First-principles data

NaLiAsPN4 (space group I-4) by PET-OMAD-S (machine-learned potential) -> stiffness matrix element C44 93.07 GPa
Al4NP3 (space group No. 160) by GFN1-xTB (tight binding) -> softest optical mode frequency at q = 0 (negative if unstable) 71.21 1/cm
Ba2TiSnO6 (space group No. 123), +1% isotropic strain within the (100) plane by PET-OMat-S+D3(BJ) (machine-learned potential) -> total energy per atom referenced to zero strain 2.660 meV/atom, average in-plane normal stress (+ tensile, − compressive) 3.067 GPa
Co2Ag3Ru (space group P2/m) by LDA -> magnetic moment 0.60 μB/atom
CaCd2 (space group No. 191) by LDA -> atomic volume 24.0 Å³ per atom
Ga3AsP2O12 (space group No. 5), +0.8% isotropic strain within the (100) plane by PBEsol -> total energy per atom referenced to zero strain 0.416 meV/atom, average in-plane normal stress (+ tensile, − compressive) 0.616 GPa
D022 VPd3 (space group I4/mmm), -1.2% biaxial strain in the (001) plane by PBEsol -> unit-cell edge length a 3.768 angstrom, cell parameter along the c axis 7.815 angstrom, ρ_calc 11.08 g cm⁻³, mean NN distance 2.665 angstrom, minimum distance from V to its nearest neighbors 2.665 angstrom, distance from V to its farthest first-shell neighbor 2.714 angstrom; vs experiment: unstrained VPd3 (I4/mmm): a = 3.847, c = 7.753 Å (diffraction)
olivine-type lithium manganese arsenate by PBE+U -> ΔHf -2.08 eV/atom
Ti3GeO8 (space group Pm), +2% uniaxial strain along [010] by PBEsol -> distance from Ge to its farthest first-shell neighbor 1.943 angstrom, strain averaged over the two transverse directions 0.355 %
Ga2TeSe (space group No. 160) by PBE+D3(BJ) -> ρ_calc 5.316 g cm⁻³, mean NN distance 2.513 angstrom, unit-cell edge length a 3.937 angstrom, cell parameter along the c axis 24.15 angstrom, average distance from the Ga site to its 4 nearest neighbors 2.548 angstrom
wurtzite GaN (space group P63mc), +3.6% biaxial strain in the (11-20) plane, other dimensions held by PBEsol -> total energy per atom referenced to zero strain 38.31 meV/atom, average in-plane normal stress (+ tensile, − compressive) 14.09 GPa
3R-tungsten(IV) sulfide (space group No. 160), pressurized to 1.5 GPa by HSE06@PBE -> calculated electronic band gap 1.24 eV; vs experiment: WS2 (3R, R3m) at ambient pressure: optical gap = 2.07 eV
BaTi2V2O9 (space group No. 59) by r²SCAN -> maximum local spin moment 1.060 Bohr magnetons
Ti4VN5 (space group No. 166), +2.25% isotropic strain within the (11-20) plane by r²SCAN -> cell parameter along the c axis 37.24 angstrom, ρ_calc 5.379 g cm⁻³, mean NN distance 2.112 angstrom, minimum distance from N to its nearest neighbors 2.098 angstrom, distance from N to its farthest first-shell neighbor 2.171 angstrom, ε⊥ (normal to the (11-20) plane) -1.288 %
ZnGe2HfO5 (space group P3m1) by rVV10 -> bulk modulus B0 51 GPa
Pb3HfSn2O9 (space group No. 123), pressurized to 10 GPa by SevenNet-0 (machine-learned potential) -> atomic volume 13.4 Å³ per atom
SnGe2SiO8 (space group No. 2), -1% isotropic strain within the (001) plane by rigid-ion Morse (force field) -> total energy per atom referenced to zero strain 3.052 meV/atom, average in-plane normal stress (+ tensile, − compressive) -5.143 GPa
VNbO4 (space group No. 113), spin-paired calculation by r²SCAN -> calculated electronic band gap 0.00 eV
AgNiCrO4 (space group P21/m) by r²SCAN -> magnetic moment 0.00 μB/atom
Y2In3GaN6 (space group No. 25), pressurized to 4 GPa by PBEsol -> atomic volume 12.5 Å³ per atom
TeMoO6 (space group No. 127) by PBE (remark: doubtful) -> direction-averaged hole mass mh (harmonic mean) 1.758 m0
InB2N3 (space group No. 193) by rev-vdW-DF2 -> atomic volume 12.2 Å³ per atom
Ge3Si3N8 (space group No. 5), +2.4% strain along [001], no Poisson relaxation by LDA (remark: doubtful) -> direction-averaged hole mass mh (harmonic mean) 1.323 m0
MnPtCoPd (space group No. 99) by PBEsol (remark: not the ground state) -> magnetic moment 1.60 μB/atom